Computed values

cubic Hg3Te2Cl2 (#199) by r²SCAN+rVV10 => K0 25 GPa
MgTiNi (P4/nmm) by r²SCAN => K0 80 GPa
orthorhombic KSi3As3 (#55) by r²SCAN => K0 30 GPa
LiIO4·3H2O (P63mc) by r²SCAN+rVV10 => K0 28 GPa
tetragonal Ta4NiGa (#124) by r²SCAN => K0 214 GPa
ScCo3B2 (P6/mmm) by r²SCAN => K0 226 GPa
monoclinic Sr3Ir2O7 (#13) by r²SCAN => K0 153 GPa; vs expt.: Sr3Ir2O7 (I4/mmm): bulk modulus = 157 GPa (298 K, synchrotron powder XRD in diamond anvil cell)
hexagonal Sc2O2Se (#194) by r²SCAN => K0 138 GPa
monoclinic Sr5Si2N6 (#15) by r²SCAN => K0 90 GPa
rhombohedral AlGeS (#166) by r²SCAN => K0 31 GPa
orthorhombic Sc5Te2 (#63), no spin by r²SCAN => K0 71 GPa
niccolite (NiAs) by r²SCAN => K0 149 GPa
orthorhombic SrAg10Al2 (#69) by r²SCAN => K0 85 GPa
triclinic CuV2O6 by r²SCAN+rVV10 => K0 97 GPa
Y2Ru2O7 (Fd-3m) by r²SCAN => K0 208 GPa
rhombohedral Ti5CO2N2 (#166) by r²SCAN => K0 253 GPa